monoclinic Mo3S5Se (space group Cm, #8) / DFT (LDA) / volume 17.3 A^3/atom
trigonal CdHgSeTe (space group P3m1, #156) / Stillinger-Weber (force field) / volume 30.9 A^3/atom
γ-tellurium dioxide (space group P2_12_12_1, #19) / DFT (PBE) / volume 16.9 A^3/atom [experimental value: volume = 15.23 Å³/atom (diffraction)]
monoclinic O8TiV3 (space group C2/m, #12) / DFT (PBEsol) / volume 9.8 A^3/atom